First-principles data

InPt₂Y in P6₃/mmc by r²SCAN => volumetric mass density 12.22 g/cm3, E_hull (compound itself excluded from the hull) -26 meV/atom, cohesive energy per atom 5.54 eV/atom, density of states at the Fermi level 0.56 per eV per atom
chalcopyrite CuAlSe2 in I-42d by r²SCAN => volume 22 Å3/atom [observed: volume = 21.54 Å³/atom (diffraction)]
ordered Mg₀.₂₅Hg₀.₂₅Zn₀.₅S in I-42m by r²SCAN => magnetic moment per atom 0.0 μB/atom
CuAu-I ordered InGaAs2 in P-4m2, (100) surface by r²SCAN => surface energy 0.6 J/m2
CTeY₂ in R-3m by r²SCAN => volume 22 Å3/atom
Bi₇O₁₈Ta₃ in P1, H in an interstitial position (Hᵢ) by the study of a defect (r2SCAN, against HSE06's band edges) => mid-gap defect formation energy in the most favourable chemical-potential limit 0.24 eV
Na₂O₂Zn in P2₁/c, (111) surface by r²SCAN => surface energy 0.7 J/m2
GeO₃Ti in R-3, (0001) surface by r2SCAN+rVV10 => electron affinity χ from a semilocal functional 4.12 eV, semilocal ionisation potential IP = E_vac − EV 5.43 eV
diamond-cubic Ge in Fd-3m by HSE06 => valence-band Nv*K* at the HSE06 level 1.9, smallest principal hole effective mass (HSE06) 0.26 m0, HSE06 hole effective mass along the heaviest direction 0.26 m0, smallest HSE06-calculated vertical energy distance from the hole band to the next band near the VB edge 0.00 eV, assured p-type complexity factor at the HSE06 level 1.9, assured valence-band density of states effective mass at the HSE06 level 0.39 m0
Ba₃O₅Si in I4/mcm by r2SCAN+rVV10 => volumetric mass density 5.84 g/cm3, E_hull (compound itself excluded from the hull) -10 meV/atom, cohesive energy per atom 6.09 eV/atom
AlGaMgO₄ in P4₁22, vacancy on the O sublattice (V_O) by the study of a defect (r2SCAN, against HSE06's band edges) => O vacancy formation energy under O-poor conditions with the Fermi level at mid-gap 1.78 eV
Al₅As₃Se₃ in Pmm2 by r²SCAN => volume 24 Å3/atom
CaHo₂N₄Zr in Fmm2, (101) surface by r²SCAN => surface energy 1.1 J/m2
Pd₅Se in C2/m, (111) surface by the study of adsorption in HSE06 (starting from r2SCAN's structures) => HSE06 ΔE_ads(C) 1.622 eV
LaO₉Sb₃ in Cmcm by HSE06 => calculated smallest direct gap 3.60 eV, volumetric mass density 6.29 g/cm3, E_hull (compound itself excluded from the hull) -62 meV/atom
BiLa₃Se₆ in Pnnm by HSE06 => calculated smallest direct gap 1.38 eV, calculated band gap in the presence of spin-orbit coupling 1.33 eV
manganosite (MnO) by r2SCAN+U+rVV10 => formation enthalpy -2.0 eV/atom [observed: formation enthalpy = -385.2 kJ/mol (powder, tabulated thermochemical value)]
Cu3MgV4O14 in P1 by r2SCAN+U => shear modulus of elasticity 31 GPa, E 82 GPa
CoZr6Cl15 in Im-3m by HSE06 => calculated band gap 1.8 eV
AsCuIn₂Te₂ in I-4m2 by r2SCAN+rVV10 => volume 29 Å3/atom
B2 BePd by r²SCAN => volumetric mass density 8.62 g/cm3, cohesive energy per atom 4.53 eV/atom, density of states at the Fermi level 0.465 per eV per atom [observed: density = 8.54 g/cm³ (X-ray density)]
AuGa in Pnma by RPBE (remark: on (011)) => Cdl (RPBE) 16.5 μF/cm², zero-charge potential calculated with the RPBE functional -0.55 V
Ga2BiTe in P4/mmm by PBEsol => calculated band gap 0.0 eV
Ba₂₄MnO₃₆Zr₅ in P-3 by r²SCAN => bulk modulus B 82 GPa